DFT results

| Crystal | Space group | System | Method | Remark | Result | experiment |
|---|---|---|---|---|---|---|
| rhombohedral In5Zn | #155 | +1% biaxial strain in the (0001) plane | DFT-PBEsol | - | density of states within about 0.2 eV of the Fermi level 0.455 states/eV per atom; mean in-plane stress, positive in tension 0.743 GPa | - |
| TiTaRu4 | F-43m | on the lattice of TiTaNi4 | rSCAN | - | density of states within about 0.2 eV of the Fermi level 0.953 states/eV per atom | - |
| tetragonal Sc2SrSi2 | #99 | - | MS2 | doubtful: it includes the strain energy of another functional's geometry | formation energy -0.3 eV/atom | - |
| orthorhombic VCdAgO4 | #62 | -1.2% uniaxial strain along [001] | DFT-PBE | - | lattice constant a 10.07 Å; lattice constant b 7.090 Å; lattice constant c 5.458 Å; density 5.716 g/cm³; mean distance to the nearest neighbour 1.896 Å; shortest distance from O to its first shell of neighbours 1.708 Å | VCdAgO4 (Pnma): a = 9.786, b = 6.994, c = 5.439 Å (diffraction, on the paper's own axes) |
| tetragonal Pb2F2ClBr | #99 | - | DFT-PBE | - | lowest optical phonon at the zone centre (negative if imaginary) 25.65 cm⁻¹; mean electronic relative permittivity 4.772; long-wavelength refractive index (mean over directions) 2.185; birefringence (extraordinary less ordinary index) -0.193 | - |
| trigonal Ga2PAs | #156 | +3% biaxial strain in the (0001) plane, other dimensions held | PET-OMAD-S (machine-learned potential) | - | energy relative to the unstrained cell 19.90 meV/atom; mean in-plane stress, positive in tension 4.697 GPa | - |
| rhombohedral AlGa3P2As2 | #160 | - | TPSS | - | mean electron effective mass 0.09 m_e | - |
| monoclinic Pt3PdGe4 | #6 | - | DFT-PBE | - | density 12.13 g/cm³; mean distance to the nearest neighbour 2.512 Å; lattice constant a 5.821 Å; lattice constant b 3.725 Å; lattice constant c 6.204 Å; β of the conventional cell 90.08 ° | - |
| orthorhombic TaTiGeSi3 | #21 | -3% biaxial strain in the (010) plane | PET-OMat-S (machine-learned potential) | - | energy relative to the unstrained cell 36.22 meV/atom; mean in-plane stress, positive in tension -13.65 GPa | - |
| trigonal Ge5Si7 | #156 | - | PW91 | - | mean electron effective mass 0.24 m_e | - |
| rhombohedral Pb3BiRb2 | #166 | - | DFT-PBEsol | doubtful | density of states within about 0.2 eV of the Fermi level 0.512 states/eV per atom | - |
| trigonal Ga4NAs3 | #156 | - | DFT-r2SCAN | - | density of states within about 0.2 eV of the Fermi level 0.060 states/eV per atom | - |